First-principles data

With PBEsol, we obtain for LiFe6Ge4 in R-3m (remark: not the ground state) a V/N of 12.2 Å³/atom. As measured, LiFe6Ge4 (R-3m) has a volume of 13.13 Å³/atom (diffraction).
Calculations on YInN2 in P4/mmm with rev-vdW-DF2 yield a V/N of 14.0 Å³/atom.
With MACE-MPA-0 (machine-learned potential), we obtain for TiPtSi in F-43m a V/N of 17.1 Å³/atom.
With RPBE, we obtain for TiCoCuAl in P4mm a V/N of 13.5 Å³/atom.
With PBE+D3(BJ), we obtain for PtPdS4 in P2/m a V/N of 16.8 Å³/atom.
With PET-OMAD-S (machine-learned potential), we obtain for CsRbCl2 in P-3m1 a V/N of 37.7 Å³/atom.
With PBEsol, we obtain for ZrSiC2 in P3m1 a V/N of 13.2 Å³/atom.
With MACE-MPA-0 (machine-learned potential), we obtain for PtPdSi2 in Pmc21 a V/N of 15.0 Å³/atom.
With PBE, we obtain for Mg2Ti3O8 in C2/m a V/N of 11.1 Å³/atom.
With PBEsol, we obtain for TiTaRu4Al2 in R-3m a V/N of 14.0 Å³/atom.
With PBEsol, we obtain for GaInO3 in R32 a V/N of 11.2 Å³/atom. Measurements on GaInO3 (P63/mmc) find a volume of 11.42 Å³/atom (diffraction).
With PET-OMat-S (machine-learned potential), we obtain for Mg2SiGeP4 in I-4 a V/N of 21.9 Å³/atom.
Calculations on Zn3CdSn2O8 in Pm with MACE-MPA-0 (machine-learned potential) yield a V/N of 12.6 Å³/atom.
Calculations on K8Se3S in Pm-3m with PET-OMat-S+D3(BJ) (machine-learned potential) yield a V/N of 35.8 Å³/atom.
Calculations on Rb3Bi in P63/mmc with PET-OMat-S (machine-learned potential) yield a V/N of 54.0 Å³/atom.
With PET-OMAD-S (machine-learned potential), we obtain for Ru2GeSi in P21 a V/N of 13.5 Å³/atom.
With MACE-MPA-0 (machine-learned potential), we obtain for SnSiGeO6 in P1 a V/N of 15.3 Å³/atom.
Calculations on InAlS3 in R3c with PBE yield a V/N of 19.9 Å³/atom.
With LDA, we obtain for Li4RhH4 in I4/m a V/N of 8.4 Å³/atom. Experimentally, it has a volume of 9.18 Å³/atom (diffraction).
With PBE, we obtain for GeSiO4 in I41md a V/N of 9.0 Å³/atom.
With PBEsol, we obtain for TaW2 in Fmmm a V/N of 16.2 Å³/atom.
With PBEsol, we obtain for GeSi3 in R3m a V/N of 20.6 Å³/atom.
Calculations on GaAlO3 in R32 with r2SCAN yield a V/N of 9.1 Å³/atom.
With LDA, we obtain for luzonite-type In3GaAs4 in P-43m a V/N of 25.9 Å³/atom.